Calculated properties

r2SCAN gives MgLaNi2Bi2 (space group P-3m1) a V/N of 22 Å3/atom. r2SCAN+D4 gives Ba2MgS2Br2 (space group I4/mmm) (+3.6% biaxial strain in the (001) plane) a V/N of 30 Å3/atom. PET-OMat-S (machine-learned potential) predicts that In3Al2P5 (space group C2/m) has a V/N of 19 Å3/atom. PET-MAD-S 1.6 (machine-learned potential) gives GaAl4N5 (space group I4/m) (-4.5% uniaxial strain along [100]) a V/N of 8 Å3/atom. MACE-MPA-0 (machine-learned potential) predicts that rock-salt mercury monoxide (space group Fm-3m) (started as I4/mmm) has a V/N of 15 Å3/atom. In experiments on HgO (Imm2), the volume is 16.13 Å³/atom (diffraction). rVV10 gives C14H30Cl2N4O8 (space group P1) (at 3 GPa) a V/N of 7 Å3/atom. Experimentally, C14H30Cl2N4O8 (P1) at ambient pressure has a volume of 8.63 Å³/atom (293 K, diffraction). r2SCAN predicts that V2Ir3Zn (space group P4/mmm) (at 1.5 GPa) has a V/N of 14 Å3/atom. r2SCAN+D3(BJ) predicts that C4H12Cl2PtS2 (space group P2_1/c) (at 0.5 GPa) has a V/N of 11 Å3/atom. HSE06 predicts that GeTiO3 (space group P4mm) (at 12 GPa) has a V/N of 11 Å3/atom. r2SCAN predicts that Pb2CGe (space group R3m) (+1.5% uniaxial strain along [0001]) has a V/N of 25 Å3/atom. MACE-MPA-0+D3(BJ) (machine-learned potential) gives Mg2CdI6 (space group C2/m) (at 8 GPa) a V/N of 28 Å3/atom. rVV10 gives C18H14O2Se2 (space group P-1) (-0.75% biaxial strain in the (010) plane) a V/N of 11 Å3/atom. r2SCAN+D3(BJ)-ATM gives Ti2MoGe2 (space group P4/mbm) a V/N of 15 Å3/atom. MACE-MPA-0 (machine-learned potential) predicts that Fe5Mn3 (space group I4/mmm) has a V/N of 11 Å3/atom. PBEsol gives Ir7Ga (space group Fm-3m) a V/N of 14 Å3/atom. r2SCAN predicts that SrRu2GeAs (space group Cm) has a V/N of 19 Å3/atom.